Computed values

formula	symmetry	system	theory	result	observed
tetragonal AlCuS2	P42/m	-	HSE06	theoretical smallest direct gap 4.508 eV; hole mass (harmonic mean over directions) 1.132 m_e	AlCuS2 (I-42d): band gap 3.58 eV (single crystal, A exciton series limit, low temperature, exciton reflectivity), hole mass 1.1 m_e (single crystal, heavy holes, topmost valence band V1, from exciton translation mass 1.0-1.3, exciton reflectivity analysis)
monoclinic Al4As2CdP2S	Pm	(001) in-plane biaxial strain of +1.5%	PBEsol	theoretical smallest direct gap 1.521 eV	-
rhombohedral Sb4Te3	R-3m	[11-20], [0001] shear strain component = +3.6%	HSE06	energy relative to the unstrained cell 3.469 meV/atom; shear stress 0.935 GPa	-
tetragonal AgCu2PTe4	I-42m	-	PBEsol	lowest optical phonon at the zone centre (negative if imaginary) 30.99 cm⁻¹	-
rhombohedral SeZn	R3m	(0001) in-plane biaxial strain of +0.5%	PBEsol	mean electron effective mass 0.09 electron masses	unstrained SeZn (F-43m): electron mass 0.17 m_e
AuBe5-type Ni5U	-	(001) in-plane biaxial strain of +1%	B3LYP+SOC	volume 13.2 Å³ per atom	-
monoclinic C4H8N2S2	C2/c	-	r2SCAN+rVV10+SOC	theoretical smallest direct gap 4.056 eV	-
As2Se3	P-3m1	-	r2SCAN+D3(BJ)	theoretical band gap 0.68 eV	As2Se3 (phase not stated): optical gap 1.78 eV (single crystal, 298 K, photon energy where absorption coefficient is 100 cm-1)
Cu2HgSnS4	Aem2	-	PBEsol	formation energy -0.27 eV per atom	-
orthorhombic KLaO6Ti2	Amm2	lattice parameters set to KLaHf2O6 values	PBEsol	theoretical band gap 2.32 eV	-
rhombohedral AuBi2Cs3K2	R-3m	-	PET-OMat-S (machine-learned potential)	bulk modulus 12 GPa	-
monoclinic AuGaSc	C2/m	-	TM	density of states within about 0.2 eV of the Fermi level 0.424 states/eV per atom	-